Simulation summary

vdW-DF-C09 predicts that cubic perovskite barium titanium oxide (remark: doubtful) has a reciprocal of the direction-averaged inverse hole effective mass of 1.105 m0. DFT-LDA gives In2GaAlO6 (Cm) (+0.75% uniaxial strain along [010]) (remark: doubtful) a reciprocal of the direction-averaged inverse hole effective mass of 2.034 m0. PW91 gives a 2D sheet of WMoSe4 a reciprocal of the direction-averaged inverse hole effective mass of 0.543 m0. GGA-PBEsol predicts that alpha-sodium metaaluminate (under biaxial strain of +1.2% in the (0001) plane) has a reciprocal of the direction-averaged inverse hole effective mass of 2.162 m0. DFT-LDA gives WMoSe2Te2 (P-6m2) a reciprocal of the direction-averaged inverse hole effective mass of 0.612 m0. GGA-PBE gives TiSn3S8 (R-3m, No. 166) a reciprocal of the direction-averaged inverse hole effective mass of 0.963 m0. LAK predicts that Sc3Al2InN6 (P-1, No. 2) (P-1 chemical order, 43% hetero-pairs) has a reciprocal of the direction-averaged inverse hole effective mass of 0.529 m0. revTPSS predicts that Pb3SSeTe (Cm, No. 8) has a reciprocal of the direction-averaged inverse hole effective mass of 0.261 m0. r2SCAN+D3(BJ) predicts that CsCuF2 (R-3m) (remark: doubtful) has a reciprocal of the direction-averaged inverse hole effective mass of 5.491 m0. DFT-LDA predicts that Ga3AlO6 (Cm) (+1% uniaxial strain along [010]) has a reciprocal of the direction-averaged inverse hole effective mass of 4.000 m0. LAK predicts that cubic calcium zirconium oxide (remark: doubtful) has a reciprocal of the direction-averaged inverse hole effective mass of 1.327 m0. GGA-PBEsol predicts that Hg2Ta2O7 (Fd-3m) (remark: doubtful) has a reciprocal of the direction-averaged inverse hole effective mass of 1.229 m0. r²SCAN predicts that Pb2SiGeO8 (Pm, No. 6) (remark: doubtful: the gap is so narrow that the bands may be inverted) has a reciprocal of the direction-averaged inverse hole effective mass of 2.462 m0. DFT-LDA gives zinc blende carborundum (under uniaxial strain of -1.2% in the [001] direction) a reciprocal of the direction-averaged inverse hole effective mass of 0.555 m0. In the lab, unstrained SiC (3C, F-43m) shows a hole mass of 0.45 m_e. GGA-PBEsol gives cubic CsPbBr3 (Pm-3m) a reciprocal of the direction-averaged inverse hole effective mass of 0.136 m0. Experiment gives CsPbBr3 (Pnma) a hole mass of 0.24 m_e (single crystal, angle-resolved photoelectron spectroscopy). RPBE gives RbVCrO6 (Imma, No. 74) (remark: doubtful) a reciprocal of the direction-averaged inverse hole effective mass of 0.962 m0. GGA-PBEsol gives Li2W2O7 (lithium ditungstate) (P-1, No. 2) (remark: doubtful) a reciprocal of the direction-averaged inverse hole effective mass of 5.059 m0. PBE+D3 gives SrBiSbO6 (P312) (at 20 GPa) (remark: doubtful) a reciprocal of the direction-averaged inverse hole effective mass of 2.487 m0. PBE+D3(BJ) gives Al5P2As3 (R3m, No. 160) ((0001) biaxial strain, ε∥ = +1%, ε⊥ = 0) a reciprocal of the direction-averaged inverse hole effective mass of 0.284 m0, an energy relative to the unstrained structure of 2.593 meV per atom and an average in-plane stress (σxx + σyy)/2 (tensile > 0) of 1.862 GPa. PBE+D3(BJ) gives WMoS2Se2 (Pm, No. 6) (under biaxial strain of -1% in the (001) plane) a reciprocal of the direction-averaged inverse hole effective mass of 0.871 m0, an energy relative to the unstrained structure of 3.037 meV per atom and an average in-plane stress (σxx + σyy)/2 (tensile > 0) of -2.663 GPa. RPBE predicts that Mg2ZnCdO4 (P-4m2, No. 115) (under uniaxial strain of +1% in the [110] direction) (remark: doubtful) has a reciprocal of the direction-averaged inverse hole effective mass of 0.734 m0. GGA-PBE gives Mg4Zn3O7 (R-3m, No. 166) ((0001) biaxial strain, ε∥ = +2.4%, ε⊥ = 0) a reciprocal of the direction-averaged inverse hole effective mass of 1.345 m0, an energy relative to the unstrained structure of 12.85 meV per atom and an average in-plane stress (σxx + σyy)/2 (tensile > 0) of 8.261 GPa. WC gives HfWO5 (Pmn2_1, No. 31) (remark: doubtful) a reciprocal of the direction-averaged inverse hole effective mass of 3.228 m0. r2SCAN+D3(BJ) gives α-gallia (R-3c, No. 167) (under biaxial strain of +1.6% in the (0001) plane) a reciprocal of the direction-averaged inverse hole effective mass of 1.587 m0.